First-principles data

Calculations on zinc-blende CdTe (F-43m) with r2SCAN, without spin-orbit coupling, over all directions yield an electron band mass of 0.10 m_e. In the lab, it shows an electron mass of 0.11 m_e (298 K). Calculations on Cs₂PtI₄ (P4/mmm) with r2SCAN+rVV10, without spin-orbit coupling, over all directions yield an electron band mass of 0.67 m_e. Calculations on HfW2O8 (C2/c) with r2SCAN, without spin-orbit coupling, over all directions yield an electron band mass of 2.46 m_e. With r2SCAN, without spin-orbit coupling, over all directions, we obtain for perovskite barium metastannate an electron band mass of 0.20 m_e. In the lab, BaSnO3 (cubic perovskite, Pm-3m) shows an electron mass of 0.19 m_e (film, 1.6e+19 carriers per cm³, at or below this carrier density). With HSE06 with spin-orbit coupling where it matters, over all directions, we obtain for TlIBr (I4/mmm) (carriers: electrons) an electron band mass of 0.67 m_e. Calculations on olivine-type cadmium orthogermanate with r2SCAN+rVV10, without spin-orbit coupling, over all directions yield an electron band mass of 0.26 m_e. In experiments on Cd2GeO4 (amorphous), the electron mass is 0.33 m_e. With HSE06 with spin-orbit coupling where it matters, over all directions, we obtain for orthorhombic strontium digermanide an electron band mass of 0.40 m_e. Calculations on thiogallate-type cadmium aluminum selenide with HSE06 with spin-orbit coupling where it matters, over all directions yield an electron band mass of 0.22 m_e. Calculations on InSnBr₃ (R3c) with HSE06 with spin-orbit coupling where it matters, over all directions yield an electron band mass of 0.93 m_e. With r2SCAN, without spin-orbit coupling, over all directions, we obtain for paraelectric strontium bismuth tantalum oxide (I4/mmm) an electron band mass of 0.54 m_e. With r2SCAN+rVV10, without spin-orbit coupling, over all directions, we obtain for SnGe2O6 (P42/mnm) an electron band mass of 0.25 m_e. Calculations on chalcopyrite ZnGeP2 (I-42d) with HSE06 with spin-orbit coupling where it matters, over all directions yield an electron band mass of 0.39 m_e. Calculations on Cd₂Sn₃O₈ (P4₃32) with r2SCAN, without spin-orbit coupling, over all directions yield an electron band mass of 0.25 m_e. With r2SCAN+rVV10, without spin-orbit coupling, over all directions, we obtain for Sn₅O₆ (P2₁/c) an electron band mass of 0.61 m_e. Calculations on ordered Ge₀.₂₅Si₀.₇₅O₂ (P3₂21) with r2SCAN, without spin-orbit coupling, over all directions yield an electron band mass of 0.56 m_e. Calculations on stannite-type AZTS with HSE06 with spin-orbit coupling where it matters, over all directions yield an electron band mass of 0.20 m_e. Calculations on orthorhombic lanthanum indium oxide with HSE06 with spin-orbit coupling where it matters, over all directions yield an electron band mass of 0.44 m_e. Calculations on BeAs₂ (I4₁22) with r2SCAN, without spin-orbit coupling, over all directions yield an electron band mass of 0.33 m_e. With HSE06 with spin-orbit coupling where it matters, over all directions, we obtain for Ba₃Ti₃O₆(BO₃)₂ (P6̄2m) (carriers: electrons) an electron band mass of 1.17 m_e. Calculations on ZnTe (F-43m) with r2SCAN yield an electron band mass of 0.12 m_e. In the lab, it shows an electron mass of 0.13 m_e. With r2SCAN, without spin-orbit coupling, over all directions, we obtain for CaGe₄O₉ (P321) an electron band mass of 0.40 m_e. Calculations on kesterite Ag₂ZnGeS₄ with HSE06 with spin-orbit coupling where it matters, over all directions yield an electron band mass of 0.21 m_e. With r2SCAN, we obtain for LiTl(CN)₄ (P4̄3m) an electron band mass of 18.94 m_e. With r2SCAN+rVV10, without spin-orbit coupling, over all directions, we obtain for RbTlGeS₃ (C2/m) an electron band mass of 1.09 m_e. With HSE06 with spin-orbit coupling where it matters, over all directions, we obtain for AgInGeSe4 (I-4) an electron band mass of 0.18 m_e. Calculations on Ga2Te3 (Cc) with HSE06 with spin-orbit coupling where it matters, over all directions yield an electron band mass of 0.33 m_e. Experimentally, Ga2Te3 (α, cubic, F-43m) has an electron mass of 0.39 m_e. Calculations on Cd₂SnGeP₄ (I4̄) with HSE06 with spin-orbit coupling where it matters, over all directions yield an electron band mass of 0.11 m_e. With r2SCAN+rVV10, without spin-orbit coupling, over all directions, we obtain for ordered CdTe₀.₅Se₀.₅ (P4̄m2) an electron band mass of 0.10 m_e. Calculations on CuIn₂AsTe₂ (Cm) (carriers: electrons) with HSE06 with spin-orbit coupling where it matters, over all directions yield an electron band mass of 0.06 m_e. Calculations on Cu2BeSiTe4 (I-42m) with HSE06 with spin-orbit coupling where it matters, over all directions yield an electron band mass of 0.28 m_e. Calculations on Ag₂CdGeSe₄ (Pc) (carriers: electrons) with HSE06 with spin-orbit coupling where it matters, over all directions yield an electron band mass of 0.12 m_e. With r2SCAN, we obtain for KInBr₄ (potassium tetrabromoindate) (Pnna) an electron band mass of 0.54 m_e.